{"formula": "beta-GaSe", "sg": "#194", "case": "-0.8% biaxial strain in the (0001) plane", "xc": "HSEsol", "computed lowest direct bandgap [eV]": 1.843, "measured": "unstrained GaSe (P63/mmc): smallest direct gap = 1.97 eV (powder, diffuse reflectance)"}
{"formula": "Mn2Ni", "sg": "#139", "xc": "MEAM (force field)", "remark": "not the ground state", "cell volume per atom [A^3/atom]": 12.0}